Simulation summary

We ran HSE06 on monoclinic Sr2GaPaO6 (P21/c) and found that its calculated band gap is 5.20 eV. We ran HSE06 on orthorhombic Sr2ZnTiS5 (Cmc21) and found that its calculated band gap is 1.28 eV. We ran r2SCAN on triclinic NaMg3AlMo5O20 (P-1) and found that its calculated band gap is 4.09 eV. When defect chalcopyrite manganese selenogallate is calculated with HSE06, the calculated band gap is 2.69 eV. When it is measured, the band gap is 2.5 eV (single crystal, 298 K, optical absorption edge). When Sc2NiPd5 (Pbam) is calculated with r2SCAN, the calculated band gap is 0.00 eV. When CsRbSb2O4 (C2) is calculated with HSE06, the calculated band gap is 3.38 eV. When C10H16Cl2N4 (C2/c) is calculated with HSE06, the calculated band gap is 5.63 eV. When rhombohedral RaCeAs2 (R-3m) is calculated with HSE06, the calculated band gap is 0.98 eV. When orthorhombic V3W2Cr (Cmmm) is calculated with r2SCAN, the calculated band gap is 0.00 eV. We ran HSE06 on Al(OH)2Cl·2H2O (C2/c) and found that its calculated band gap is 7.06 eV. When tetragonal Cd2SbAt (I-42d) is calculated with HSE06, the calculated band gap is 1.02 eV. When tetragonal Ca2Ni3PtAs4 (P-4m2) is calculated with HSE06, the calculated band gap is 0.00 eV. When rhombohedral CaNpCl6 (R-3) is calculated with HSE06, the calculated band gap is 3.50 eV. We ran HSE06 on RbAgHfS3 (P21/m) and found that its calculated band gap is 1.84 eV. We ran HSE06 on monoclinic RbCd(SCN)3 (P21/c) and found that its calculated band gap is 4.48 eV. We ran HSE06 on Zn(NH3)2(NH2)Br (P21/c) and found that its calculated band gap is 5.16 eV. We ran HSE06 on BaSrLaBiO6 (P-1) and found that its calculated band gap is 3.51 eV. We ran HSE06 on tetragonal Fr2AuCl4 (P4/mmm) and found that its calculated band gap is 1.79 eV. When Fe4CoIr (C2/m) is calculated with r2SCAN, the calculated band gap is 0.00 eV. When hexagonal Eu2Sn (P63/mmc) is calculated with HSE06, the calculated band gap is 0.00 eV. We ran HSE06 on hexagonal YNiP (P-6m2) and found that its calculated band gap is 0.00 eV. We ran r2SCAN on monoclinic CaSbF5 (P21/c) and found that its calculated band gap is 4.90 eV. We ran HSE06 on tetragonal Sr4PbO5 (I4) and found that its calculated band gap is 3.77 eV. When monoclinic lithium tetrafluoroaurate (C2/c) is calculated with HSE06, the calculated band gap is 4.34 eV. We ran HSE06 on rhombohedral LaAcH6 (R-3m) and found that its calculated band gap is 0.68 eV. We ran HSE06 on TlCa2PuBr8 (P2/m) and found that its calculated band gap is 2.65 eV. When Na2ReBr6 (R-3) is calculated with HSE06, the calculated band gap is 2.76 eV. We ran HSE06 on Mg2SiO4 (Fddd) and found that its calculated band gap is 5.99 eV. Experimentally, Mg2SiO4 (forsterite, Pnma) has a band gap of 8.7 eV (300 K, normal-incidence specular reflectance). When monoclinic ZnBeSe2 (Cm) is calculated with HSE06, the calculated band gap is 3.51 eV. We ran r2SCAN on LaVGe3 (P63/mmc) and found that its calculated band gap is 0.00 eV. When trigonal ordered RbSnSb0.5As0.5 (P3m1) is calculated with HSE06, the calculated band gap is 0.51 eV. When hexagonal RuNb3S6 (P6322) is calculated with HSE06, the calculated band gap is 0.00 eV.